C5H8N4O (P21/c): calculated and measured properties

Volume. Measurements give 9.65 Å³/atom (123 K, diffraction) and 8.95 Å³/atom (100 K, diffraction). Calculations give 9.21 Å³/atom with r2SCAN+rVV10.